First-principles data

We ran PBE+U on SbCoO3 in Pnma and found that its unit-cell edge length a is 5.588 Å, its b-axis lattice constant is 7.934 Å and its c-axis length is 5.284 Å. When PbCaTi2O6 in Cmcm is calculated with HSEsol, the theoretical bandgap energy is 2.2 eV. We ran PBEsol on RbAgO in I4/mmm (-1.5% equibiaxial strain in (001)) (remark: doubtful) and found that its directionally averaged hole effective mass (harmonic mean) is 3.415 m_e. We ran PBE on RuCo2 in C2/m and found that its ⟨dNN⟩ (Ru site, 12-fold coordination) is 2.572 Å. When NaZnAs in P4/nmm (+2.25% equibiaxial strain in (001)) is calculated with LDA, the strain energy is 6.837 meV/atom and the average in-plane stress (σxx + σyy)/2 (tensile > 0) is 2.425 GPa. We ran PBEsol on HfTi3Si4 in Pmmm and found that its formation energy from the elements is -0.6 eV/atom. When LiNbO2 in P63/mmc (+0.5% biaxial strain in the (0001) plane) is calculated with WC (remark: without LO-TO splitting), the maximum zone-center phonon frequency (no LO-TO splitting) is 695 cm⁻¹. When Ga5AlAs6 in C222 (-2% biaxial strain in the (001) plane) is calculated with PBE, the directionally averaged hole effective mass (harmonic mean) is 0.080 m_e, the strain energy is 6.700 meV/atom and the average in-plane stress (σxx + σyy)/2 (tensile > 0) is -2.272 GPa. We ran MACE-MPA-0 (machine-learned potential) on MgZnSe2 in P3m1 and found that its V/N is 26 Å³/atom. When cubic Mo4GaS8 is calculated with PBE (remark: doubtful: the run may have ended in a false, metastable or unconverged electronic or spin state), the spin polarization near the Fermi level is -15.08 % and the maximum atom-resolved spin moment is 0.118 μB. We ran SevenNet-l3i5 (machine-learned potential) on LaNi3Pb2 in P6/mmm (at 4.5 gigapascals) and found that its V/N is 19 Å³/atom. We ran r2SCAN on Sn3GeSi3 in Cm (+1.5% [001]/[010] shear strain) (remark: doubtful: the gap is so narrow that the bands may be crossed or inverted) and found that its theoretical bandgap energy is 0.1 eV. We ran PBE on tetragonal K2SnCl6 in P4/mnc (+1.5% uniaxial strain along [001]) and found that its V/N is 30 Å³/atom. When unstrained K2SnCl6 (P4/mnc) is measured, the volume is 27.61 Å³/atom (diffraction). When Mg3ZnO4 in P4/mmm (-1.5% [001] uniaxial strain) is calculated with LDA (remark: without LO-TO splitting), the maximum zone-center phonon frequency (no LO-TO splitting) is 641 cm⁻¹. We ran HSE03 on KAuBr2 in P-3m1 (in the KTlBr2 lattice) and found that its theoretical direct gap Eg,dir is 1.809 eV. We ran SevenNet-l3i5 (machine-learned potential) on β-NaFeO2-type magnesium silicon nitride (+1% [100] uniaxial strain) and found that its V/N is 11 Å³/atom.